{"compound": "Cu₅Ag", "space_group": "P4/mmm, tetragonal", "system": "(110) slab, 3.7 Å thick film", "method": "HSE06 hybrid DFT", "computed energy band gap [eV]": 0.0}
{"compound": "Zr2N2O", "space_group": "C2/m", "method": "HSE06 hybrid DFT", "computed energy band gap [eV]": 2.9}
{"compound": "SnTaTi", "space_group": "I4/mmm, tetragonal", "method": "PBEsol+DMFT", "computed energy band gap [eV]": 0.0}
{"compound": "SnPb₄Te₅", "space_group": "I4/mmm, tetragonal", "system": "(001) slab, 16.0 Å thick film", "lab value": "Pb0.8Sn0.2Te (alloy, Fm-3m): band gap = 0.21 eV (300 K, p-type, electrolyte contact, near-surface region, capacitance-voltage extrapolation)", "method": "HSEsol", "computed energy band gap [eV]": 0.9}
{"compound": "Li₂H₆S₃O", "space_group": "Cm, monoclinic", "method": "HSEsol", "computed energy band gap [eV]": 4.7}
{"compound": "Al₅S₆", "space_group": "C2/m, monoclinic", "method": "HSE03", "computed energy band gap [eV]": 0.0}
{"compound": "ZrRb₂Cl₄Br₂", "space_group": "I4/m, tetragonal", "system": "(101) slab, 17.9 Å thick film", "lab value": "bulk ZrRb2Cl4Br2 (alloy, Fm-3m): optical gap = 3.78 eV (optical band gap)", "method": "HSE06 hybrid DFT", "computed energy band gap [eV]": 4.6}
{"compound": "AuTa₅", "space_group": "Cmmm, orthorhombic", "system": "(100) slab, 5.1 Å thick film", "method": "DFT (PBEsol)", "computed energy band gap [eV]": 0.0}
{"compound": "Al₂Ga₄AsSb₅", "space_group": "C2, monoclinic", "system": "(100) slab, 12.8 Å thick film", "method": "HSE06 hybrid DFT", "computed energy band gap [eV]": 1.0}
{"compound": "InLa₂Ge", "space_group": "Amm2, orthorhombic", "system": "(010) slab, 13.9 Å thick film", "method": "r2SCAN+SOC", "computed energy band gap [eV]": 0.0}
{"compound": "AgSr₈", "space_group": "I4/mmm, tetragonal", "system": "(101) slab, 8.4 Å thick film", "method": "TASK", "computed energy band gap [eV]": 0.0}
{"compound": "Pt₃PdGe₂", "space_group": "Pmc2₁, orthorhombic", "system": "(110) slab, 9.9 Å thick film", "method": "r2SCAN meta-GGA", "computed energy band gap [eV]": 0.0}
{"compound": "AgAuCaSr", "system": "slab model of the (110) surface, approximately 8 Å thick, with Zn on the outermost Ag sites", "method": "HISS", "computed energy band gap [eV]": 0.0}
{"compound": "Al₂Ru₃W", "system": "slab model of the (110) surface, film thickness ~8 Å, {110}-oriented with respect to the parent cubic axes, Ga in place of the outermost Al", "method": "HISS", "computed energy band gap [eV]": 0.0}
{"compound": "Co₃Ru₂", "system": "slab model of the (100) surface, film thickness ~11 Å, {211}-oriented with respect to the parent cubic axes, Cu in place of the outermost Ru", "method": "HSE06 hybrid DFT", "computed energy band gap [eV]": 0.0}
{"compound": "double perovskite NiMnIn₂O₆", "system": "(010) slab, 8.0 Å thick film", "method": "HSEsol", "computed energy band gap [eV]": 2.5}
{"compound": "zinc-blende InP", "space_group": "F4̄3m, cubic", "lab value": "band gap = 1.35 eV (sphalerite, at Γ)", "method": "HSE12s", "computed energy band gap [eV]": 1.4}
{"compound": "tetragonal perovskite ZrSrO₃", "method": "r2SCAN0", "computed energy band gap [eV]": 6.3}
{"compound": "Ga₃ZnIr₂Fe₄Ru₂Ti₄", "space_group": "Fmm2, orthorhombic", "method": "r2SCAN meta-GGA", "computed energy band gap [eV]": 0.0}
{"compound": "Bi₃NaO₄Br₂", "space_group": "Amm2, orthorhombic", "system": "(110) slab, 7.8 Å thick film", "method": "HISS", "computed energy band gap [eV]": 3.7}
{"compound": "Ta2Rh3", "space_group": "Fdd2", "system": "(010) surface, 13.1 Å film", "method": "HSE06 hybrid DFT", "computed energy band gap [eV]": 0.0}
{"compound": "NbTi₄CN₄", "space_group": "I4/mmm, tetragonal", "system": "(001) slab, 10.6 Å thick film", "method": "HSE06 hybrid DFT", "computed energy band gap [eV]": 0.0}
{"compound": "HfTaC2", "space_group": "P4/nmm", "system": "(100) surface, 9.6 Å film", "method": "HLE17", "computed energy band gap [eV]": 0.0}
{"compound": "Rb2NaMnH6", "space_group": "P-3m1", "method": "TASK", "computed energy band gap [eV]": 0.0}
{"compound": "Al₆CuNiPt₂", "space_group": "Cm, monoclinic", "system": "(010) slab, 6.2 Å thick film", "method": "DFT (PBEsol)", "computed energy band gap [eV]": 0.0}
{"compound": "Mo₃NbTa₂", "space_group": "P4/mmm, tetragonal", "system": "(110) slab, 4.5 Å thick film", "method": "HSE06 hybrid DFT", "computed energy band gap [eV]": 0.0}
{"compound": "CdSiN2", "space_group": "Pna21", "method": "SCAN+rVV10", "computed energy band gap [eV]": 2.0}
{"compound": "Ti₂CoGe₂", "space_group": "P4/mbm, tetragonal", "system": "(100) slab, 12.1 Å thick film", "method": "r2SCAN+rVV10", "computed energy band gap [eV]": 0.0}
{"compound": "TaAuAg", "space_group": "P4/nmm", "method": "vdW-DF3-opt2", "computed energy band gap [eV]": 0.0}
{"compound": "NiZr₂AsP", "space_group": "P6₃/mmc, hexagonal", "system": "(112̄0) slab, 5.7 Å thick film", "method": "DFT (PBEsol)", "computed energy band gap [eV]": 0.0}
{"compound": "Sc₄CS₃", "space_group": "I4/mmm, tetragonal", "method": "DFT (PBEsol)", "computed energy band gap [eV]": 0.0}
{"compound": "ZnScLa₂", "space_group": "P4mm, tetragonal", "system": "(110) slab, 10.0 Å thick film", "method": "HSE06 hybrid DFT", "computed energy band gap [eV]": 0.0}